DFT-HSE06 gives a (001) slab of tetragonal Ag$_2$CuPS$_4$ (space group I-4) (top layer Ag (out of AgCu), then 2 S, from the bulk band edges) an electron affinity χ of 3.19 eV. DFT-HSE06 gives a (001) slab of alpha-nickel(II) molybdate (space group C2/m) (top layer O (out of 3 O), then Mo, from the bulk band edges) an electron affinity χ of 4.80 eV. DFT-HSE06 gives a (01-15) slab of rhombohedral Ba$_2$La$_2$CoTe$_2$O$_{12}$ (space group R-3) (top layer O (out of TeO$_3$), then LaO$_2$, Ba, O, TeO$_2$ (out of TeO$_3$), Co, TeO$_3$, O, Ba, LaO$_2$, LaO$_2$, Ba, O, TeO$_3$ and Co, from the bulk band edges) an electron affinity χ of 2.03 eV. As measured, SiC (4H, P63mc) has an electron affinity of 3.8 eV (approximate value). DFT-HSE06 predicts that a (10-10) slab of 10H-carborundum (space group P3m1) (top layer SiC (out of Si$_3$C$_3$), then Si$_3$C$_3$, from the bulk band edges) has an electron affinity χ of 3.31 eV. DFT-HSE06 gives a (10-1) slab of triclinic C$_{22}$H$_{34}$Co$_2$N$_2$O$_{20}$ (space group P-1) (top layer H, then CO and O, from the bulk band edges) an electron affinity χ of 2.60 eV. DFT-HSE06 gives the (001) surface of double perovskite Ca2MnWO6 (O termination above O and MnW, from the bulk band edges) an electron affinity χ of 2.90 eV. DFT-HSE06 gives the (110) surface of elpasolite Cs2NaBiF6 (space group Fm-3m) (ending in half a plane of F over Cs2NaBiF2, from the bulk band edges) an electron affinity χ of 1.13 eV. DFT-HSE06 gives a (11-3) slab of monoclinic Y$_2$CuFeO$_6$ (space group P2$_1$/c) (top layer O, then 3 O, from the bulk band edges) an electron affinity χ of 5.00 eV. Experiment gives InSe (layered, R3m) an electron affinity of 4.45 eV (few layers). r2SCAN+rVV10 gives the (110) surface of InSe (space group Pnnm) (ending in Se over Se and In, from the bulk band edges) an electron affinity χ of 4.73 eV. DFT-HSE06 predicts that a (100) slab of triclinic Sr$_3$Ga$_3$N$_5$ (space group P-1) (top layer N, then 2 Sr, from the bulk band edges) has an electron affinity χ of 1.05 eV. r2SCAN+rVV10 gives a (20-1) slab of monoclinic Cu$_2$CdGeTeSe$_3$ (space group Cm) (top layer Se, then 2 Cu, from the bulk band edges) an electron affinity χ of 5.32 eV. DFT-HSE06 gives a (10-10) slab of trigonal BaMg$_2$P$_2$ (space group P-3m1) (top layer half a layer of Ba, then MgP, from the bulk band edges) an electron affinity χ of 1.37 eV. DFT-HSE06 predicts that the (100) surface of FeSnF4 (space group P-1) (ending in SnF over F, from the bulk band edges) has an electron affinity χ of 2.08 eV. DFT-HSE06 predicts that a (11-23) slab of rhombohedral lanthanum ferroborate (space group R32) (top layer 3 O, then B, from the bulk band edges) has an electron affinity χ of 3.79 eV. DFT-HSE06 gives a (10-14) slab of alpha-elemental boron (space group R-3m) (top layer B, then B, from the bulk band edges) an electron affinity χ of 3.33 eV. DFT-r2SCAN gives a (10-10) slab of hexagonal Ba$_{12}$Cl$_5$F$_{19}$ (space group P-62m) (top layer F, then BaF, from the bulk band edges) an electron affinity χ of -0.04 eV. DFT-HSE06 predicts that a (10-11) slab of rhombohedral silver bismuth diselenide (top layer half a layer of Bi, then Se, from the bulk band edges) has an electron affinity χ of 3.67 eV. DFT-HSE06 predicts that a (010) slab of orthorhombic gallium iron oxide (space group Pna2$_1$) (top layer O, then half a layer of O and Fe, from the bulk band edges) has an electron affinity χ of 4.51 eV. DFT-HSE06 gives a (01-12) slab of rhombohedral lithium antimony hexafluoride (space group R-3) (top layer F, then 2 F, from the bulk band edges) an electron affinity χ of 4.67 eV. DFT-r2SCAN gives the (10-11) surface of NaErSe2 (space group R-3m) (ending in half a plane of Na over Se, from the bulk band edges) (remark: 4f levels left out) an electron affinity χ of 2.91 eV. DFT-r2SCAN predicts that a (100) slab of lanarkite-type lead oxymolybdate (top layer O, then Mo, from the bulk band edges) has an electron affinity χ of 4.44 eV. DFT-r2SCAN gives the (10-1) surface of BiMgVO5 (space group P21/c) (ending in half a plane of O over half a plane of O, O, BiMg, O, V, 2 O, V, O, BiMg, O, 2 O, 2 O and O, from the bulk band edges) an electron affinity χ of 3.66 eV. r2SCAN+rVV10 predicts that a (110) slab of cubic In$_8$As$_7$P (space group F-43m) (top layer In$_4$As$_4$, then In$_4$As$_3$P, from the bulk band edges) has an electron affinity χ of 4.89 eV. r2SCAN+U predicts that the (100) surface of YMnAlO5 (space group Pbam) (ending in 2 O over Y, from the bulk band edges) has an electron affinity χ of 3.64 eV. DFT-r2SCAN predicts that a (1-23) slab of triclinic Ge$_3$Si$_{13}$ (space group P1) (top layer Ge$_2$Si$_6$, then GeSi$_7$, from the bulk band edges) has an electron affinity χ of 4.30 eV. r2SCAN+rVV10 gives a (101) slab of monoclinic Mg$_2$HgSe$_3$ (space group Cc) (top layer Mg$_2$HgSe$_3$, then Mg$_2$HgSe$_3$, from the bulk band edges) an electron affinity χ of 4.44 eV. DFT-r2SCAN predicts that a (110) slab of orthorhombic lanthanum aluminium oxide (space group Imma) (top layer half a layer of LaO$_3$, then Al, from the bulk band edges) has an electron affinity χ of 1.93 eV. DFT-r2SCAN gives a (010) slab of monoclinic TeSeO$_4$ (space group Cc) (top layer O, then TeO$_2$, from the bulk band edges) an electron affinity χ of 3.98 eV. As measured, AlN (wurtzite, P63mc) has an electron affinity of 1.9 eV (298 K). DFT-r2SCAN predicts that the (10-10) surface of wurtzite AlN (space group P63mc) (ending in AlN over AlN, from the bulk band edges) has an electron affinity χ of 1.30 eV. DFT-HSE06 gives the (100) surface of Ba2SrBN3 (space group P4/mmm) (ending in half a plane of Ba2N over SrBN2, from the bulk band edges) (remark: The ionisation energy lies outside the usual range, so it may be wrong) an electron affinity χ of -0.08 eV. DFT-HSE06 predicts that a (101) slab of orthorhombic Cs$_2$ReO$_3$Cl$_3$ (space group Pnma) (top layer 2 Cl, then CsCl, from the bulk band edges) has an electron affinity χ of 3.91 eV. DFT-r2SCAN predicts that a (010) slab of orthorhombic disodium ditungstate (space group Cmc2$_1$) (top layer Na, then O, from the bulk band edges) has an electron affinity χ of 4.03 eV.